cubic HfCs2Br6 by LAK → volume 36.0 Å³ per atom
Ni2Ge (space group P63/mmc, #194), under biaxial strain of +2% in the (0001) plane by PBEsol → volume 11.7 Å³ per atom
Al3PtTi2 (space group P3m1, #156) by PBEsol → density of states within about 0.2 eV of the Fermi level 0.632 states/eV per atom, shear modulus (Hill average) 42.21 GPa, Young's modulus (Hill average) 113.5 GPa, elastic constant C11 170.1 GPa, elastic constant C12 102.6 GPa, elastic constant C13 69.91 GPa
Nb2BaO6 (space group C2/m, #12), uniaxial ε_[001] = -2.4%, ε⊥ = 0 by optB88-vdW → calculated band gap 3.21 eV [experimental value: unstrained Nb2BaO6 (C2221): band gap = 3.84 eV (powder, diffuse reflectance)]
HfGe2SiO8 (space group I-4m2, #119) by r2SCAN → lowest optical phonon at the zone centre (negative if imaginary) 74.50 cm⁻¹
NbCuAuAgTe4 (space group P222, #16) by HISS → calculated smallest direct gap 2.047 eV, hole mass (harmonic mean over directions) 0.438 m_e
PtMn2Ge (space group P4/mmm, #123) by SCAN → net magnetic moment 1.99 μB per atom
HfSi5C6 (space group R3, #146) by WC → calculated band gap 1.22 eV
Bi2Pt2Pd (space group R-3m, #166) by r2SCAN → density 14.21 g/cm³, mean distance to the nearest neighbour 2.758 Å, lattice constant a 4.199 Å, lattice constant c 21.00 Å, mean distance from the Bi site to its 6 nearest neighbours 2.812 Å
ordered TiAuCuIn0.5Al0.5 (space group P-4m2, #115) by PET-OMat-S (machine-learned potential) → elastic constant C44 65.82 GPa, Poisson's ratio (Hill average) 0.382, longitudinal speed of sound in a polycrystal 4.148 km/s, transverse speed of sound in a polycrystal 1.813 km/s, elastic Debye temperature 241.1 K
SrCaCdTeO6 (space group Cm) by HSEsol+SOC → volume 13.0 Å³ per atom
MnCo2Ga3 (space group P4/mmm) by PET-OMat-S (machine-learned potential) → elastic constant C44 90.24 GPa, Poisson's ratio (Hill average) 0.301, longitudinal speed of sound in a polycrystal 5.213 km/s, transverse speed of sound in a polycrystal 2.783 km/s, elastic Debye temperature 399.1 K
FeCeGe3 (space group I4mm, #107) by SCAN+rVV10 (remark: doubtful: the average over energy may be far from the value at the Fermi level itself, and can even change the other way) → density of states within about 0.2 eV of the Fermi level 0.737 states/eV per atom
PbSnCs4Sb4 (space group I222, #23) by HSE06 → volume 48.9 Å³ per atom
PtCaSiGe2 (space group I4mm, #107), under biaxial strain of +2.4% in the (110) plane by HSE06 (remark: without LO-TO splitting) → highest zone-center phonon frequency 350 cm⁻¹
InAl4N5 (space group Imm2) by PET-OMAD-S (machine-learned potential) → elastic Debye temperature 695.3 K
NbRb2Cl6 (space group Fm-3m, #225) by r2SCAN+SOC → volume 28.4 Å³ per atom
Al2Pd4YLu (space group P-6m2, #187) by PBEsol → resistivity at 300 K 15.2 μΩ cm
CuAu-ordered Ga0.5Al0.5N by PET-OMat-S (machine-learned potential) → mean lattice thermal conductivity at 300 K 124.4 W/(m K), lattice thermal conductivity across the c axis at 300 K 138.8 W/(m K), lattice thermal conductivity along the c axis at 300 K 95.50 W/(m K), mean lattice thermal conductivity at 300 K with a single isotope of each element 132.5 W/(m K)
Cu8SF6 (space group R-3, #148) by B3LYP+SOC (remark: doubtful: it relaxed to a cell whose proportions differ from the given one's by over 8%) → calculated band gap 1.90 eV
Cs2SN2 (space group R-3m, #166) by AM05 → lowest optical phonon at the zone centre (negative if imaginary) 62.67 cm⁻¹
AlInScN3 (space group P3m1, #156) by LAK → formation energy -1.01 eV per atom
Zn2Hg2PbSe5 (space group I-4m2, #119) by HSE06 → density 6.604 g/cm³, mean distance to the nearest neighbour 2.611 Å, lattice constant a 4.257 Å, lattice constant c 31.47 Å, mean distance from the Pb site to its 4 nearest neighbours 2.931 Å
ZnAlAsSe (space group R3m) by SevenNet-0+D3(BJ) (machine-learned potential) → shear modulus (Hill average) 25.71 GPa, Young's modulus (Hill average) 68.42 GPa, elastic constant C11 106.7 GPa, elastic constant C12 49.77 GPa, elastic constant C13 44.28 GPa, elastic constant C33 116.5 GPa
Sr4GeSe5 (space group I4, #79) by r2SCAN → calculated smallest direct gap 2.907 eV
In4PBiSb2 (space group Amm2, #38) by HSE06 → volume 33.3 Å³ per atom
LaFBr2 (space group P63/mmc, #194), +1.5% [11-20] uniaxial strain by DSH (remark: doubtful: the result may owe much to the strain of another method's geometry) → calculated band gap 6.47 eV
RuV2TiN4 (space group P-3m1, #164) by SevenNet-0 (machine-learned potential) → shear modulus (Hill average) 79.26 GPa, Young's modulus (Hill average) 219.1 GPa, elastic constant C11 470.1 GPa, elastic constant C12 243.8 GPa, elastic constant C13 209.5 GPa, elastic constant C33 522.7 GPa
RhAgK2F6 (space group Fm-3m, #225) by r2SCAN → lowest optical phonon at the zone centre (negative if imaginary) -86.01 cm⁻¹, mean electronic relative permittivity 3.161, long-wavelength refractive index (mean over directions) 1.778, birefringence (extraordinary less ordinary index) 0.000
Bi2Ba2O2S3 (space group C2/m, #12), under biaxial strain of -1.5% in the (100) plane by PBEsol (remark: without LO-TO splitting) → highest zone-center phonon frequency 547 cm⁻¹
PbRhIrTi (space group I-4m2, #119) by PBEsol → lowest optical phonon at the zone centre (negative if imaginary) 113.2 cm⁻¹
AlSr2GeP (space group P21/m, #11) by r2SCAN (remark: doubtful: the gap is so narrow that the bands may be inverted) → hole mass (harmonic mean over directions) 0.246 m_e